Calculated properties

Tin replacing gallium in Ga2Al3 (space group No. 12) (substituted fraction x = 1/16) was studied in PBE+D3 (remark: doubtful: it includes the strain energy of another functional's geometry), where its substitution energy equals 0.51 eV.
In the lab, the (110) surface of Rh (Fm-3m) shows a work function of 4.8 eV ((110) face). Within DFT (LDA), the (110) surface of Rh (space group Fm-3m) (6.7 Å film) is found to have a work function of 4.89 eV.
A nanosheet of claudetite (As2O3) (2-layer) was studied in PBE+D3(BJ), where its ionization potential equals 6.02 eV.
Te substituting for Se (next to 3 Ta) in TaMoSe4 (space group P-6m2) (1 in 16) was studied in optB86b-vdW (remark: doubtful: it includes the strain energy of another functional's geometry), where its substitution energy equals 0.92 eV.